Computed values

In the lab, unstrained SiC (6H, P63mc) shows a hole mass of 1 m_e. We ran mBJ on 6H-SiC (P63mc) (-1.6% biaxial strain in the (0001) plane) and found that its hole mass (harmonic mean over directions) is 0.697 m_e. When MgHf2O5 (Cmcm) is calculated with MACE-MPA-0 (machine-learned potential), the shear modulus (Hill average) is 63.00 GPa, the Young's modulus (Hill average) is 163.3 GPa, the Poisson's ratio (Hill average) is 0.296, the longitudinal speed of sound in a polycrystal is 5.549 km/s, the transverse speed of sound in a polycrystal is 2.988 km/s and the elastic Debye temperature is 416.4 K. When SiGe5N8 (Pm, No. 6) (biaxially strained by +1.6% in the (001) plane) is calculated with SevenNet-l3i5+D3(BJ) (machine-learned potential), the energy relative to the unstrained cell is 6.099 meV/atom and the mean in-plane stress, positive in tension is 4.983 GPa. As measured, unstrained MnO2 (pyrolusite, P42/mnm) has a density of 5.026 g/cm³ (specific gravity). When MnO2 (Pnnm) (+2% uniaxial strain along [001]) is calculated with DFT (PBEsol), the lattice constant a is 4.287 Å, the lattice constant b is 4.407 Å, the lattice constant c is 2.889 Å, the density is 5.290 g/cm³, the mean distance to the nearest neighbour is 1.875 Å and the shortest distance from O to its first shell of neighbours is 1.875 Å. We ran DFT (PBE) on a sheet of Sn2S3Se (constrained to the Mo2S3Se lattice) (remark: doubtful) and found that its work function is 5.47 eV. When Re2SSeTe2 (P3m1, No. 156) is calculated with rev-vdW-DF2, the density is 9.377 g/cm³, the mean distance to the nearest neighbour is 2.581 Å, the lattice constant a is 3.392 Å, the lattice constant c is 13.13 Å and the mean distance from the Re site to its 6 nearest neighbours is 2.595 Å. We ran DFT (PBEsol) on YSc2InN4 (I-4m2, No. 119) and found that its volume is 12.4 Å³ per atom. When TaNbC (P-3m1, No. 164) ((11-20) plane strained biaxially by +1.5%, remaining dimensions unchanged) is calculated with r2SCAN meta-GGA, the energy relative to the unstrained cell is 11.47 meV/atom and the mean in-plane stress, positive in tension is 8.409 GPa. When PtReS2Se2 (P3m1) is calculated with PBE+D3(BJ), the density of states within about 0.2 eV of the Fermi level is 0.785 states/eV per atom. We ran optB88-vdW on SnPbZrTiO6 (Imm2) (remark: doubtful) and found that its mean electron effective mass is 0.99 electron masses. When WGe2SiO8 (Cmm2, No. 35) is calculated with PET-MAD-S 1.6 (machine-learned potential), the shear modulus (Hill average) is 134.8 GPa and the Young's modulus (Hill average) is 338.6 GPa. When Na3LiNb4O12 (C2, No. 5) (biaxially strained by -1.5% in the (001) plane) is calculated with PET-MAD-S 1.6 (machine-learned potential), the volume is 13.1 Å³ per atom. When ReAl6 (Cmcm, No. 63) is calculated with DFT (PBEsol), the density of states within about 0.4 eV of the Fermi level is 0.247 states/eV per atom. We ran rigid-ion Morse (force field) on MgZnO2 (R-3m, No. 166) and found that its volume is 9.3 Å³ per atom. We ran DFT (PBEsol) on Y2BiO2 (I4/mmm, No. 139) (biaxially strained by +0.75% in the (001) plane) and found that its strain normal to the (001) plane is -0.479 %. We ran PBEsol+D3(BJ) on a sheet of SnCuBi4Te8 (remark: doubtful) and found that its work function is 5.32 eV. We ran DFT (PBEsol) on LaNi3 (R-3m, No. 166) (biaxially strained by +1% in the (0001) plane) and found that its strain normal to the (0001) plane is -0.877 %. When Li2MnF6 (P-31c, No. 163) (AFM stacking of FM (0001) layers) is calculated with PBE+U, the net magnetic moment is 0.00 μB per atom. When SbGaS2Te (Imm2, No. 44) (at 1 GPa) is calculated with r2SCAN+D3(BJ) (remark: doubtful: the gap is so narrow that the bands may be crossed or inverted), the calculated band gap is 0.03 eV. When In2GaAlN4 (Cm, No. 8) is calculated with DFT (PBEsol) (remark: doubtful: it includes the strain energy of another functional's geometry), the formation energy is -0.45 eV per atom. When Cd4SSeTe2 (P3m1, No. 156) (uniaxial strain ∥ [0001]: +1%) is calculated with DFT (PBEsol), the energy relative to the unstrained cell is 0.466 meV/atom and the uniaxial stress, positive in tension is 0.543 GPa. When La2Co2Cd (P4/mbm, No. 127) is calculated with DFT (PBE), the volume is 22.6 Å³ per atom. When SrAg4PbO4 (C2) (-3% biaxial strain in the (010) plane) is calculated with MACE-MPA-0 (machine-learned potential), the volume is 18.7 Å³ per atom. Measurements on SiO2 (P3221) at ambient pressure find a volume of 13.03 Å³/atom (diffraction). When SiO2 (P6_322, No. 182) (at 6 GPa) is calculated with MACE-MPA-0 (machine-learned potential), the volume is 14.3 Å³ per atom.